With PBE0, we obtain for Ca2LaTaO6 (R-3) (+0.8% biaxial strain in the (0001) plane) a computed electronic band gap of 5.94 eV.
With HSEsol, we obtain for monoclinic Sc3GaN4 (C2/m) (using the Sc3InN4 cell parameters) a computed Eg (direct) of 2.263 eV.
With PET-OMat-S (machine-learned potential), we obtain for hexagonal RbLuS2 (P63/mmc) a min. optical phonon freq. at Γ (imag. as negative) of 34.99 cm-1.
Calculations on orthorhombic TiTaN2 (Pmmn) with PET-OMat-S (machine-learned potential) (remark: without LO-TO splitting) yield a highest-frequency Γ mode without LO–TO splitting of 660 cm-1.
Calculations on tetragonal Al6MoWCo4 (I4/mmm) with AM05 (remark: doubtful: it includes the strain energy of another functional's geometry) yield a formation energy from the elements of -0.39 eV per atom.
With r2SCAN meta-GGA, we obtain for Gd3GaO (Pm-3m) (-1.2% uniaxial strain along [001]) (remark: not the ground state) a D(E) averaged from about 0.2 eV below to about 0.2 eV above EF of 0.550 states/eV per atom, an electron spin polarization in an energy window around EF of 22.87 %, a maximum local spin moment of 7.113 μ_B, an energy relative to the unstrained structure of 0.941 meV atom⁻¹ and a σ_uniaxial (tensile > 0) of -1.318 GPa.
Calculations on cubic Sn3AuN (Pm-3m) with DFT (PBEsol) yield a bulk elastic modulus of 76 GPa.
Calculations on tetragonal CaHN (I4mm) with AFQMC yield a cohesion energy of 3.834 eV per atom.
With r²SCAN+SOC, we obtain for BaSc2Te4 (Cccm) (remark: doubtful) an electron effective mass m* of 1.24 m₀.
With DFT (PBEsol), we obtain for trigonal Al3PAsSb (P3m1) an isotropic aggregate VS of 3.201 km s⁻¹ and an elastic-constant Debye temperature TD of 367.5 K.
Calculations on tetragonal NiO (P42/mmc) with PBEsol+DMFT yield a largest persistent d-electron local moment in the paramagnet of 1.801 μ_B and a largest instantaneous d-shell moment m_inst of 1.858 μ_B.
In experiments on unstrained SiC (8H, P63mc), the band gap is 2.86 eV (indirect, exciton gap). Calculations on 8H-SiC (under biaxial strain of +1% in the (0001) plane, other dimensions fixed) with HSE06 hybrid DFT yield a computed electronic band gap of 2.65 eV.
Calculations on monoclinic Zr4Sc2C3 (C2/m) with BEEF-vdW yield a formation energy from the elements of -0.61 eV per atom.
Calculations on orthorhombic MgCd2Te3 (Cmc21) with r2SCAN meta-GGA yield a min. optical phonon freq. at Γ (imag. as negative) of 31.22 cm-1, an average electronic part of the relative permittivity of 6.350 and a directionally averaged long-wavelength refractive index of 2.520.
With WC, we obtain for AgPt2Ga (I4/mmm) a basal-plane ρλ of 13.56 10⁻¹⁶ Ω m² and a ρλ along the c-axis of 8.111 10⁻¹⁶ Ω m².
With HSE06 hybrid DFT, we obtain for FeIr4 (I4/m) (remark: not the ground state) a D(E) averaged from about 0.4 eV below to about 0.4 eV above EF of 0.503 states/eV per atom, an electron spin polarization in an energy window around EF of -1.36 % and a maximum local spin moment of 3.633 μ_B.
Experimentally, NbSn2 (Fddd) has a volume of 22.12 Å³/atom (diffraction). Calculations on tetragonal NbSn2 (I4/mmm) with r2SCAN meta-GGA yield a V/N of 20.7 Å³/atom.
Calculations on monoclinic TaMnCrS6 (Cm) with r²SCAN+rVV10 yield an average distance d_avg from Mn to the 6 nearest atoms of 2.351 angstrom and an average distance d_avg from Cr to the 6 nearest atoms of 2.398 angstrom.
With r2SCAN meta-GGA, we obtain for monoclinic Pd2InAl2 (C2/m) a D(E) averaged from about 0.4 eV below to about 0.4 eV above EF of 0.254 states/eV per atom and a max. Γ phonon freq. (computed cell) of 328.9 cm-1.
With DFT-LDA, we obtain for hexagonal Y2In (P63/mmc) a D(E) averaged from about 0.2 eV below to about 0.2 eV above EF of 1.451 states/eV per atom.
Calculations on tetragonal Au5Al (P4/mmm) with DFT-LDA yield a formation energy from the elements of -0.17 eV per atom.
With DFT (PBEsol), we obtain for tetragonal SnS2 (I-42d) a max. Γ phonon freq. (computed cell) of 350.1 cm-1.
With PBEsol+SOC, we obtain for IrAg2In3 (P2/m) (remark: doubtful: it includes the strain energy of another functional's geometry) a formation energy from the elements of 0.07 eV per atom.
In experiments on BaSe (Fm-3m), the formation enthalpy is -378.7 kJ/mol (single crystal, 298.15 K, re-evaluated early data, solution calorimetry). Calculations on rock-salt BaSe (Fm-3m) with PBEsol+SOC yield a formation energy from the elements of -2.07 eV per atom.